Simulation summary

At the PBEsol level, CoPt2Ni5 (space group I4/mmm) (uniaxial [001] strain of +0.75%) shows a mean atomic volume of 11.7 Å³ per atom.
According to PET-OMat-S (machine-learned potential), CeGa (space group Cmcm) ((001) plane strained biaxially by -1%) has a mean atomic volume of 25.3 Å³ per atom.
According to LDA, La2Cr2CSi2 (space group I4/mmm) has a mean atomic volume of 17.3 Å³ per atom.
According to PET-MAD-S 1.6 (machine-learned potential), SrLaF5 (space group C2/c) has a mean atomic volume of 15.0 Å³ per atom.
At the SevenNet-0 (machine-learned potential) level, SnBi4S7 (space group Cm) shows a mean atomic volume of 27.5 Å³ per atom.
At the LDA level, Cs2SnF6 (space group Fm-3m) shows a mean atomic volume of 17.6 Å³ per atom.
According to PBEsol, Ba2TcO4 (space group I4/mmm) has a mean atomic volume of 14.8 Å³ per atom.
At the SevenNet-0 (machine-learned potential) level, Zn2SnGeAs4 (space group Ama2) shows a mean atomic volume of 25.0 Å³ per atom.
At the HISS level, Nb6NiBi2 (space group P-62m) shows a mean atomic volume of 18.6 Å³ per atom.
According to r²SCAN, Cu2TlAlSe4 (space group I-42m) has a mean atomic volume of 23.6 Å³ per atom.
At the HSE06 level, β-TiPt shows a mean atomic volume of 15.7 Å³ per atom. As measured, it has a volume of 16.26 Å³/atom (diffraction).
At the PBEsol level, Cs2CrF4 (space group I4/mmm) (remark: not the ground state) shows a mean atomic volume of 19.2 Å³ per atom.
According to PBEsol, V2Co4PtGeSi4 (space group I4mm) (7.5 GPa) has a mean atomic volume of 11.2 Å³ per atom.
According to r2SCAN+rVV10, SiBiTe3 (space group P21/m) has a mean atomic volume of 31.2 Å³ per atom.
According to SevenNet-0 (machine-learned potential), Y3PtLi2 (space group P-3m1) has a mean atomic volume of 23.2 Å³ per atom.
At the SOGGA level, TaAs2 (space group C2/m) shows a mean atomic volume of 17.5 Å³ per atom.